crystal	symmetry	case	method	result	experimental value
B1 Be2 Li3	R-3m	spin polarization neglected	r2SCAN	B0 30 GPa	-
RbCdBr3	P63/mmc	-	HSE06	formation enthalpy -1.37 eV/atom	RbCdBr3 (Pnma): formation enthalpy -727 kJ/mol (by solution calorimetry)
chalcopyrite CdGeP2	I-42d	-	r2SCANh	volume per atom 22.3 A^3/atom	volume 22.15 Å³/atom (diffraction)
Ce1 Pt5 Sb1	R-3	-	PBE	D_calc 15.59 g/cm³; formation energy ΔEcp relative to the most competing phases -8 meV per atom; energy of cohesion 5.66 eV/atom; N(EF) 0.73 per eV per atom	-